{"compound": "orthorhombic Ga₂Al₂NAs₃", "space_group": "Pmm2", "method": "r2SCAN meta-GGA", "mean atomic volume [A^3/atom]": 19.2}
{"compound": "tetragonal ordered MgMnSi₀.₇₅Ge₀.₂₅", "space_group": "I4mm", "system": "+0.5% uniaxial strain along [110]", "method": "r2SCAN meta-GGA", "remark": "not the ground state; doubtful: the cells may be in different spin or electronic states, so their differences needn't come from the stated change", "⟨ε_⊥⟩ [%]": 1.197}
{"compound": "rhombohedral niobium disulfide", "space_group": "R3̄m", "method": "BEEF-vdW", "remark": "without LO-TO splitting", "top zone-centre optical mode [cm-1]": 387, "experiment": "NbS2 (3-layer polytype, R3m): highest zone-centre phonon 450 cm⁻¹ (Raman spectroscopy)"}
{"compound": "In2AlN2P", "space_group": "P3m1", "method": "PET-OMat-S (machine-learned potential)", "stiffness matrix element C44 [GPa]": 29.96, "Poisson's ratio (Voigt–Reuss–Hill average)": 0.328, "Vickers hardness H_V from an empirical formula [GPa]": 5.743, "polycrystalline P-wave velocity [km s⁻¹]": 5.424, "polycrystalline shear wave velocity [km s⁻¹]": 2.743, "θ_D from the mean sound velocity [K]": 354.1}
{"compound": "monoclinic BiYNa₂Te₄", "space_group": "P2/m", "system": "+1% biaxial strain in the (100) plane", "method": "evGW@r2SCAN", "computed E_gap [eV]": 2.15}
{"compound": "tetragonal barium triselenide", "space_group": "P4̄2₁m", "system": "at 1.5 GPa", "method": "GLLB-SC", "computed lowest direct bandgap [eV]": 2.104, "experiment": "BaSe3 (P-421m) at ambient pressure: smallest direct gap 1.7 eV (powder, optical absorption edge)"}
{"compound": "cubic ordered Sr₀.₂₅Ca₀.₇₅Se", "space_group": "Pm3̄m", "method": "PET-OMAD-S (machine-learned potential)", "incompressibility [GPa]": 50}
{"compound": "tetragonal SnAl₂SrSi", "space_group": "I4mm", "method": "DFT-LDA", "remark": "doubtful", "near-Fermi-level density of states (DOS, window half-width ≈ 0.2 eV) [states/eV per atom]": 0.310}
{"compound": "SiTe", "space_group": "Cmc21", "system": "-1% biaxial strain in the (010) plane", "method": "HSE06+D3(BJ)", "remark": "without LO-TO splitting", "top zone-centre optical mode [cm-1]": 554}
{"compound": "trigonal ordered LiTaSe₀.₅S₁.₅", "space_group": "P3m1", "system": "-1.5% uniaxial strain along [1-100]", "method": "DFT (PBEsol)", "ε_s": 14.7}
{"compound": "15R-silicon carbide", "system": "-1.6% uniaxial strain along [11-20]", "method": "HSE06 hybrid DFT", "softest optical mode frequency at q = 0 (negative if unstable) [cm-1]": 168.0}
{"compound": "monoclinic Tl₄NaBr₃I₂", "space_group": "C2/m", "method": "DFT (PBEsol)", "enthalpy of formation [eV atom⁻¹]": -0.95}
{"compound": "trigonal TiSi₃C₄", "space_group": "P3m1", "system": "+1.6% uniaxial strain along [0001]", "method": "PET-OMAD-S (machine-learned potential)", "mean atomic volume [A^3/atom]": 11.1}
{"compound": "monoclinic LaSr₂NaSe₄", "space_group": "P2/m", "system": "-1.5% biaxial strain in the (001) plane", "method": "r2SCAN meta-GGA", "remark": "without LO-TO splitting", "top zone-centre optical mode [cm-1]": 184}
{"compound": "orthorhombic Pd₅PtGeSi₂", "space_group": "Amm2", "method": "DFT (PBEsol)", "softest optical mode frequency at q = 0 (negative if unstable) [cm-1]": 46.19, "electron-phonon coupling constant λ": 0.307, "conduction-electron mean free path at room temperature [nm]": 9.900}
{"compound": "tetragonal Ga₂V₂Y", "space_group": "I4/mmm", "system": "at 5 GPa", "method": "PET-OMat-S (machine-learned potential)", "softest optical mode frequency at q = 0 (negative if unstable) [cm-1]": 141.1}
{"compound": "tetragonal Ga₃PdIr₂", "space_group": "P4/mmm", "system": "+3% shear strain between [100] and [001]", "method": "SCAN", "near-Fermi-level density of states (DOS, window half-width ≈ 0.2 eV) [states/eV per atom]": 0.215}
{"compound": "Y6C3Se2S", "space_group": "C2/m", "system": "+0.5% biaxial strain in the (001) plane", "method": "HSE06 hybrid DFT", "computed lowest direct bandgap [eV]": 0.860}
{"compound": "trigonal Ga₂AgAu₂Y", "space_group": "P3̄m1", "method": "MACE-MPA-0 (machine-learned potential)", "softest optical mode frequency at q = 0 (negative if unstable) [cm-1]": 42.30}
{"compound": "scheelite-type LuVO4", "space_group": "I41/a", "method": "r2SCAN+D3(BJ)-ATM", "enthalpy of formation [eV atom⁻¹]": -3.25}
{"compound": "CaY2AlO", "space_group": "P4/mmm", "method": "HSE06 hybrid DFT", "near-Fermi-level density of states (DOS, window half-width ≈ 0.2 eV) [states/eV per atom]": 0.327, "G_Hill [GPa]": 58.45, "E_Hill [GPa]": 140.1, "stiffness matrix element C11 [GPa]": 157.6, "stiffness matrix element C12 [GPa]": 48.16, "stiffness matrix element C13 [GPa]": 38.09}
{"compound": "BaLa2YRu", "space_group": "P4/mmm", "method": "MACE-MPA-0 (machine-learned potential)", "softest optical mode frequency at q = 0 (negative if unstable) [cm-1]": 19.14}
{"compound": "LaAl2Si2", "space_group": "P-3m1", "method": "r2SCAN-L", "mean atomic volume [A^3/atom]": 21.5}
{"compound": "rhombohedral InY₂S", "space_group": "R3̄m", "method": "r2SCAN meta-GGA", "ρλ along the c-axis [10⁻¹⁶ Ω m²]": 23.92}